Simulation summary

formula, space group, system, method, remark, result, measured
Rh2FeGa intermetallic, P4/mmm, -, MACE-MPA-0 (machine-learned potential), -, maximum zone-centre vibrational frequency of the computational cell 253.4 cm-1, -
Mo2SiGe, Amm2, -, HSE06, doubtful: it includes the strain energy of another functional's geometry, enthalpy of formation -0.1 eV atom⁻¹, -
γ-TaNO, -, -4.5% uniaxial strain along [001], PBEsol, -, volume 13 Å3/atom, unstrained TaNO (C2/m): volume 13.51 Å³/atom (diffraction)
Hf4CO, P2/m, -, HSEsol, -, density of electronic states g(E) within roughly 0.2 eV on either side of the Fermi level 0.553 states/eV per atom, -
Rb2SBr4, I4/mmm, -, r2SCAN, -, volume 38 Å3/atom, -
zinc metavanadate, Amm2, "+2% biaxial strain in the (001) plane, other dimensions held", r2SCAN, -, strain energy per atom 7.680 meV/atom; mean in-plane stress (negative in compression) 3.991 GPa, -
Zn5S3SeTe, R3m, +3% biaxial strain in the (10-10) plane, r2SCAN, without LO-TO splitting, top zone-centre optical mode 315 cm-1, -
Mg4HgSe2Te3, Imm2, on the lattice of Mg4MnSe2Te3, HSE06, -, lowest ω_opt(Γ) (< 0 if imaginary) 24.27 cm-1, -
CdPb2HgSTe3, Pm, -, r2SCAN, -, enthalpy of formation -0.4 eV atom⁻¹, -
CaMgPd2Zn intermetallic, I-4m2, -, r2SCAN, -, "ab-plane electron-phonon resistivity at room temperature 8.362 μΩ cm; ρ_c (phonon-limited, 300 K) 7.826 μΩ cm; electron-phonon coupling strength λ 0.202; electron mean free path at room temperature 18.95 nm", -
Ga3BP4, P-4m2, -, PET-MAD-S 1.6+D3(BJ) (machine-learned potential), -, volume 18 Å3/atom, -
TaNbMo8 intermetallic, Cmmm, -1% biaxial strain in the (001) plane, HSE06, -, calculated energy gap 0.0 eV, -